Calculated properties

Crystal & Symmetry & Case & experimental value & Functional & Result \\
\hline
PZT 75/25 & Pm & - & - & DFT-r2SCAN & volume 14.2 Å³/atom \\
sodium strontium arsenide NaSrAs & P$\bar{6}$2m & - & volume = 27.04 Å³/atom (diffraction) & DFT-HSE06 & volume 27.1 Å³/atom \\
potassium calcium phosphide KCaP & P4/nmm & - & - & DFT-r2SCAN & net spin moment 0.00 μB per atom \\
intermetallic TiCr$_2$Ni$_9$ & P4/mmm & - & - & DFT-PBEsol & calculated electronic band gap 0.00 eV \\
LiCu2P2 & I4/mmm & - & - & DFT-r2SCAN & net spin moment 0.00 μB per atom \\
potassium zinc arsenide KZnAs & P6$_3$/mmc & - & - & DFT-r2SCAN & formation energy -0.61 eV/atom \\
CaMn6Sn6 & P6/mmm & - & - & DFT-r2SCAN & shear modulus of elasticity 47 GPa; modulus of elasticity 111 GPa \\
CdSnGeAsP & P1 & - & - & DFT-r2SCAN & volume 24.1 Å³/atom \\
intermetallic La$_3$Mn$_4$Sn$_4$ & Immm & u: 6.0, double counting: following, bands: r2scan, kelvin: 600 & - & r2SCAN+DMFT at 600 K with U = 6 eV & DMFT magnetic-ion character of the band-edge states (lesser of the two edge values, 0 if there is no gap or a broad band defines it) 0.00 % \\
potassium thioantimonite & P2$_1$3 & - & - & r2SCAN+rVV10 & volume 29.5 Å³/atom \\
CaSnB$_2$O$_6$ & R$\bar{3}$ & - & - & DFT-r2SCAN & bulk elastic modulus 129 GPa \\
AgAlO2 & P63/mmc & - & - & DFT-r2SCAN & formation energy -2.19 eV/atom \\